DFT results

Within PBE+D4, monoclinic sodium lithium bismuth sulfide (NaLi2Bi3S6) in C2/m is found to have a mean atomic volume of 21.9 Å3/atom.
monoclinic lithium hafnium phosphide (Li5HfP3) in C2/c (under biaxial strain of -2.4% in the (001) plane) was studied in CHGNet 0.3.0+D3(BJ) (machine-learned potential), where its mean atomic volume equals 16.2 Å3/atom.
rhombohedral magnesium zinc oxide (MgZn3O4) in R3m was studied in MACE-MPA-0 (machine-learned potential), where its mean atomic volume equals 12.4 Å3/atom.
PbSbAsO6 in P-31c (-2.4% biaxial strain in the (0001) plane) was studied in MACE-MPA-0 (machine-learned potential), where its mean atomic volume equals 13.9 Å3/atom.
rhombohedral NbHfCN in R3m was studied in PET-OMat-S (machine-learned potential), where its mean atomic volume equals 11.7 Å3/atom.
When CoO (Fm-3m) is measured, the volume is 9.65 Å³/atom (diffraction). Within DFT-PBEsol, rhombohedral cobalt oxide (CoO) in R3m is found to have a mean atomic volume of 10.6 Å3/atom.
Within DFT (LDA), In2NP in P3m1 (+1.6% biaxial strain in the (10-10) plane) is found to have a mean atomic volume of 20.1 Å3/atom.
As measured, WP2 (Cmc21) has a volume of 14.64 Å³/atom (diffraction). Within DFT (r2SCAN), orthorhombic tungsten phosphide (WP2) in Cmc2_1 is found to have a mean atomic volume of 14.8 Å3/atom.
Within DFT-PBEsol, MgZn2O3 in P3m1 (-1.2% biaxial strain in the (0001) plane) is found to have a mean atomic volume of 11.7 Å3/atom.
orthorhombic Na4SeSO8 in F222 (uniaxial strain ∥ [100]: -1.2%) was studied in DFT (r2SCAN), where its mean atomic volume equals 13.1 Å3/atom.
Within revPBE+D3(BJ), trigonal Al3P2As in P3m1 is found to have a mean atomic volume of 20.8 Å3/atom.
Within DFT-PBE, rhombohedral indium gallium arsenide (In6GaAs7) in R3m is found to have a mean atomic volume of 28.8 Å3/atom.